Simulation summary

## monoclinic BaBiO3 (C2/m), +3% uniaxial strain along [001]
LDA results
volume per atom: 16.5 A^3/atom
experimental value: unstrained BaBiO3 (C2/m): volume 16.42 Å³/atom (diffraction)

## W2IrPtNi2 (P4mm)
r2SCAN results
volume per atom: 13.7 A^3/atom

## AgSc2CSn (P4/mmm)
PBEsol results
volume per atom: 17.4 A^3/atom

## trigonal ordered Hf0.5Zr0.5S0.25Se1.75 (P3m1), (0001) biaxial strain, ε = +3%
rev-vdW-DF2 results
volume per atom: 25.8 A^3/atom

## monoclinic ordered In0.5Ga0.5P0.75As0.25 (Pm), (001) biaxial strain, ε = +0.75%
optB88-vdW results
volume per atom: 25.2 A^3/atom

## rhombohedral CuInSi2O6 (R3), (0001) biaxial strain, ε = -0.5%
HSE06 results
volume per atom: 9.7 A^3/atom

## tetragonal HfVRuNi (P4mm)
PBEsol results
volume per atom: 14.2 A^3/atom

## CrPt6P (P4/mmm)
PBEsol results
volume per atom: 14.6 A^3/atom

## Ba2Ru4As3P (Amm2)
r2SCAN results
volume per atom: 21.1 A^3/atom

## orthorhombic ordered Ga0.5Al0.5P0.625As0.375 (Pmm2)
WC results
volume per atom: 21.6 A^3/atom

## monoclinic Cu4NiSi2S7 (C2), at a pressure of 1.5 GPa
r2SCAN results
volume per atom: 17.0 A^3/atom
experimental value: Cu4NiSi2S7 (C2) at ambient pressure: volume 17.69 Å³/atom (diffraction)

## tetragonal Eu2Zn7Al (P-4m2), [110] axis strained uniaxially by -1%
PBEsol results
volume per atom: 18.5 A^3/atom

## hexagonal ordered YTe0.5S0.5 (P6_3/mmc)
BEEF-vdW results
volume per atom: 25.1 A^3/atom

## orthorhombic CdSnAs2 (Pmn2_1)
SevenNet-l3i5 (machine-learned potential) results
volume per atom: 29.7 A^3/atom

## monoclinic C26H10F4S4 (P2_1/c), at a pressure of 0.5 GPa
rev-vdW-DF2 results
volume per atom: 10.8 A^3/atom
experimental value: C26H10F4S4 (P21/c) at ambient pressure: volume 11.46 Å³/atom (113 K, diffraction)

## B2 TiRu (Pm-3m)
PBEsol results
volume per atom: 14.1 A^3/atom
experimental value: volume 14.47 Å³/atom (diffraction)

## rock-salt HfN (Fm-3m)
CHGNet 0.3.0 (machine-learned potential) results
volume per atom: 11.6 A^3/atom
experimental value: volume 11.53 Å³/atom (diffraction)

## trigonal SrCd3Au4 (P3m1)
PBEsol results
volume per atom: 21.9 A^3/atom

## Ga2B5N6P (R3m), +2% biaxial strain in the (0001) plane
MACE-MPA-0 (machine-learned potential) results
volume per atom: 8.4 A^3/atom

## monoclinic CuGeSiP3 (Cm), (100) biaxial strain, ε = -0.75%
PET-OMat-S (machine-learned potential) results
volume per atom: 18.7 A^3/atom

## FeSi (Pm-3m), -0.5% uniaxial strain along [001]
HSE06 results
volume per atom: 9.9 A^3/atom

## ZrTi3Co2Ge2 (Pm)
r2SCAN results
volume per atom: 15.5 A^3/atom

## rhombohedral Sr3Rh7Cu2 (R-3m), at a pressure of 10 GPa
PBEsol results
volume per atom: 16.3 A^3/atom

## orthorhombic PbCdSn2TeSe3 (Fmmm)
PBEsol results
volume per atom: 27.1 A^3/atom